Calculated properties

ε-iron monosilicide(001) in P2<sub>1</sub>3, #198, 6.7 Å film by GGA-PBE (remark: doubtful) → workfunction 4.59 eV
cubic cadmium oxide (CdO) in F-43m, #216, (110) face, 7.2 Å film by GGA-PBEsol → electron affinity 5.17 eV
orthorhombic germanium monosulfide in Pnma, #62, 2D form, 1 layer by GLLB-SC → calculated E<sub>gap</sub> 2.77 eV [experimental value: GeS (Pnma): band gap = 1.6 eV (nanostructure, 60 layers, absorption edge)]
rhombohedral GeSb<sub>2</sub>Se<sub>4</sub> in R3m, #160, 2D form, 1 layer by r²SCAN (remark: doubtful: it includes the strain energy of another functional's geometry) → ΔE<sub>f</sub> -0.21 eV/atom
K4ZnP2 in R-3m, neutral Zn vacancy, under +1% of biaxial strain in the (0001) plane, 28-atom cell, from the pure elements by GGA-PBEsol → E<sub>f</sub> 1.85 eV
CdHgSe2 in P3m1 by Stillinger-Weber (force field) → cell volume per atom 27.9 Å3/atom
cubic niobium pyrophosphate (NbP<sub>2</sub>O<sub>7</sub>) in Pa-3, #205, point defect Bi<sub>Nb</sub>, 1 in 4 by GGA-PBEsol → substitutional energy 1.57 eV
rhombohedral InBP<sub>2</sub> in R3m, #160, point defect Hg<sub>In</sub>, 1 in 7 by GGA-PBEsol → average DOS within approximately ±0.4 eV of the Fermi level 0.156 states/eV per atom
hcp palladium in P6<sub>3</sub>/mmc, #194 by r²SCAN → cell volume per atom 15.0 Å3/atom [experimental value: Pd (Fm-3m): volume = 14.75 Å³/atom (diffraction)]
rhombohedral GeIn<sub>2</sub>Te<sub>4</sub> in R3m, #160 by LDA → average DOS within approximately ±0.2 eV of the Fermi level 0.240 states/eV per atom
trigonal MgCdS<sub>2</sub> (magnesium cadmium sulfide) in P3m1, #156, (11-20) face, 6.2 Å film by HSE06 → calculated E<sub>gap</sub> 3.55 eV
Pb2HfSnO6 in Pmm2 by PBEsol0 → calculated E<sub>gap</sub> 4.05 eV
HfGeO4 in Cmmm by HSE06@PBE → calculated direct gap E<sub>g</sub>,dir 3.438 eV
CsCl-type TaW by r²SCAN → average DOS within approximately ±0.2 eV of the Fermi level 0.725 states/eV per atom, ⟨v<sub>F</sub>⟩ 6.794 10⁵ m/s
hexagonal NbSiC<sub>2</sub> in P6<sub>3</sub>mc, #186, point defect P<sub>C</sub> (next to 3 Nb and 1 Si), 1 in 16 by r2SCAN+D3(BJ)-ATM → average DOS within approximately ±0.4 eV of the Fermi level 0.374 states/eV per atom
monoclinic Pb<sub>3</sub>Sn<sub>2</sub>S<sub>2</sub>Se<sub>3</sub> in Cm, #8, point defect Sb<sub>Pb</sub> (site 1 of 3), 1 in 9 by GGA-PBEsol (remark: doubtful) → substitutional energy 1.09 eV